First-principles data

At the DFT-r2SCAN level, Cs2RbCa2VMo2O12 (space group Cc, #9) shows a theoretical band gap of 3.55 eV.

At the DFT-r2SCAN level, Si4TeO11 (space group R-3c, #167) shows a density of 3.45 g/cm³, an energy above competing phases of 34 meV/atom and a cohesive energy of 5.73 eV/atom.

At the strained cells' levels (r2SCAN, without spin-orbit coupling) level, LiZr2RhIrCuSn2 (space group R3m, #160) shows a holes' deformation potential of 1.3 eV.

According to DFT-HSE06, Se2S (space group P21/c, #14) has a theoretical least direct gap of 2.36 eV.

According to DFT-HSE06, Ca2Ga2O5 (space group Pbcm, #57) has a net magnetic moment of 0.00 μB/atom.

According to r2SCAN+rVV10, HfSn2S4 (space group Pnma, #62) has a formation energy of -1.05 eV/atom.

At the DFT-r2SCAN level, Ba3TeO6 (space group P21/c) shows a shear modulus of 34 GPa and a Young's modulus of 91 GPa.

At the DFT-r2SCAN level, HfTiB4 (space group P6/mmm) shows a net magnetic moment of 0.00 μB/atom.

According to Boltzmann equation in PET-OMat, on a structure that the potential relaxed and DFT didn't, Mo2O3 (space group R-3c, #167) (temperature: 300, grain: 20) has a mean lattice thermal conductivity in grains of 20 nm at 300 K by the Boltzmann equation in a learned potential of 6.82 W/(m K).

At the G₀W₀@r2SCAN level, Be2GaN (space group P63/mmc) shows a lifetime of electrons at 2 eV by G0W0 of 7.0 fs, an inelastic mean free path of electrons at 2 eV by G0W0 of 9.7 nm, an inelastic mean free path of electrons at 5 eV by G0W0 of 1.9 nm, a lifetime of holes at 2 eV by G0W0 of 4.5 fs and an inelastic mean free path of holes at 2 eV by G0W0 of 5.4 nm.

According to DFT-r2SCAN, the (331) surface of Sc3Zn3O (space group Fd-3m, #227) has a surface energy of 1.63 J/m2.

At the rev-vdW-DF2 level, PtRhSe2 (space group R3m, #160) shows a volume of 19.7 Å³/atom.

According to DFT-HSE06, famatinite In0.25Ga0.75As has a lattice thermal conductivity along a at 300 K by the Boltzmann equation in HSE06 of 23.49 W/(m K), a lattice thermal conductivity along b at 300 K by the Boltzmann equation in HSE06 of 23.49 W/(m K), a lattice thermal conductivity along c at 300 K by the Boltzmann equation in HSE06 of 21.97 W/(m K), a free path beyond which half of the heat is carried at 300 K by the Boltzmann equation in HSE06 of 265.6 nm, a mean lattice thermal conductivity with one isotope of each element at 300 K by the Boltzmann equation in HSE06 of 23.18 W/(m K) and a share of the heat-carrying phonons' scattering that is by four-phonon collisions at 300 K by the Boltzmann equation in HSE06 of 9.0 %.

At the DFT (LDA) level, the (001) surface of Pd7Zn3 (space group P4/mmm, #123) shows a surface energy of 2.03 J/m2.

According to r2SCAN+rVV10, AgScTeSe (space group P3m1, #156) has a shear modulus of 18 GPa and a Young's modulus of 49 GPa.

According to r2SCAN+D4, PtTe (space group P-3m1) has a net magnetic moment of 0.00 μB/atom.

According to DFT-r2SCAN, the (111) surface of Ga2Al3O8 (space group C2/m, #12) has a surface energy of 0.79 J/m2.

According to DFT-r2SCAN, Nb17V6Tc8O16 (space group I4/mmm, #139) has a bulk modulus of 261 GPa.

At the an optimally tuned hybrid with spin-orbit coupling level, monoclinic GaAlO3 shows a theoretical band gap of 6.54 eV. Experimentally, GaAlO3 (alloy, R-3c) has a band gap of 6.45 eV (film, XPS energy-loss onset).

According to phonons alone in r2SCAN, at 300 K, CaYH4 (space group P4/mmm, #123) (spin-orbit: if heavy) has a phonon-limited resistivity at 300 K in r2SCAN, with any correction for spin-orbit coupling of 28.50 μΩ cm and a mean free path of electrons at 300 K in r2SCAN, with any correction for spin-orbit coupling of 6.8 nm.

According to r2SCAN+rVV10, ordered Mg5.5Zn0.5NO10H7F4 (space group P1, #1) has a bulk modulus of 54 GPa.

According to r2SCAN+U, TaVO4 (space group Cmmm, #65) has a formation energy of -2.92 eV/atom.

At the HSE06+D3 level, GeTe2S8O18F6 (space group P-1, #2) shows a theoretical band gap of 2.13 eV.

At the Ziman's formula (on r2SCAN's electron-phonon coupling, with PBEsol's spin-orbit correction) level, ScHfB4 (space group Pmma, #51) (spin-orbit: if heavy) shows a rise of the phonon-limited resistivity with temperature at 300 K in r2SCAN, with any correction for spin-orbit coupling of 0.542 % per K.

At the r2SCAN+D4 level, GeSe2S8O18F6 (space group P-1) shows a theoretical band gap of 2.10 eV.

According to r2SCAN's bands fitted to HSE06's (with spin-orbit coupling), YAgTe2 (space group P-421m, #113) (temperature: 600, bands: hse06, carriers: holes, doping: 19) has a band gap of the bands used, in HSE06 with spin-orbit coupling of 1.38 eV.

According to DFT-r2SCAN, LiAgIn2Te4 (space group Pc, #7) has a formation energy of -0.57 eV/atom.

At the DFT-r2SCAN level, sternbergite (AgFe2S3) shows a formation energy of -0.50 eV/atom.

According to DFT-r2SCAN, HgTe3 (space group C2, #5) has a net magnetic moment of 0.00 μB/atom.

According to DFT-HSE06, FrNb3O8 (space group P21/m, #11) has a theoretical band gap of 4.91 eV.

According to r2SCAN+U, K2FeO3 (space group Pbcn, #60) has a shear modulus of 19 GPa and a Young's modulus of 51 GPa.

At the DFT-r2SCAN level, the (102) surface of BeGeP2 (space group Pmma, #51) shows a work function of 5.20 eV.